Zn substituting for Al in AlF3 in Pm-3m (25% Zn) was studied in PW91, where its calculated gap between filled and empty levels equals 0.000 eV.
The (0 0 1) surface of rock-salt lead selenide in Fm-3m, No. 225 (9.3 Å thick film) was studied in PET-MAD-S 1.6 (machine-learned potential), where its surface energy equals 0.3 J/m².
Within DFT (PBEsol), the (0001) surface of Ce2O3 in P-3m1 (5.9 Å film) (remark: doubtful) is found to have a density of states within about 0.2 eV of the Fermi level of 1.967 states/eV per atom.
Within DFT (PBEsol), a S atom occupying a Cl lattice site (S_Cl) in RbVCl3 in P6_3/mmc, No. 194 (doped with 16.7% sulfur) is found to have a net spin moment of the cell of 4.995 μB and a largest spin moment on one atom of 2.123 μB.
The (1 1 0) surface of ZrTiN2 in P4/mmm, No. 123 (6.6 Å thick film) was studied in vdW-DF, where its density of states within about 0.2 eV of the Fermi level equals 0.424 states/eV per atom.
orthorhombic iron tetraboride was studied in DFT (PBEsol), where its lattice constant a equals 4.480 Å, its lattice constant b equals 5.274 Å, its lattice constant c equals 2.991 Å, its density equals 4.655 g/cm³, its mean distance to the nearest neighbour equals 1.760 Å and its shortest distance between two atoms equals 1.702 Å. Measurements on it find a = 4.579, b = 5.298, c = 2.999 Å (diffraction, on the paper's own axes).
Within LAK, the (1 1 0) surface of YSc4N5 in I4/m, No. 87 (10.2 Å thick film) is found to have a calculated band gap of 1.1 eV.
Within DFT (PBE), Ni2GeSi in Pmc2_1, No. 26 is found to have a density of states within about 0.2 eV of the Fermi level of 0.285 states/eV per atom.